HSE06 predicts that Cs2Ta3ReO12 (space group No. 160) has a calculated VBM–CBM gap of 3.47 eV.
When Pb4SCl6 (Imm2) is measured, the optical gap is 2.5 eV (Pb4SeBr6 type, reflection spectra). DD-RSH-CAM with spin-orbit coupling gives Pb4SCl6 (space group No. 44) a calculated VBM–CBM gap of 3.23 eV.
Measurements on Lu2O2S (P-3m1) find an optical gap of 4.48 eV (at an unstated temperature, by diffuse reflectance, on a powder). HSE06 gives Lu2O2S (space group No. 164) a calculated VBM–CBM gap of 4.23 eV.
HSE06 predicts that TiGe2F6 (space group No. 12) has a calculated VBM–CBM gap of 0.33 eV.
HSE06 gives Ba2B3S6I (space group No. 155) a calculated VBM–CBM gap of 4.01 eV.
r2SCAN+rVV10 gives Pt2B (space group P-3m1) a calculated VBM–CBM gap of 0.00 eV.
HSE06 gives GeNCl (space group No. 29) a calculated VBM–CBM gap of 4.85 eV.
DD-RSH-CAM with spin-orbit coupling gives Cs2SrH4 (space group No. 139) a calculated VBM–CBM gap of 5.40 eV.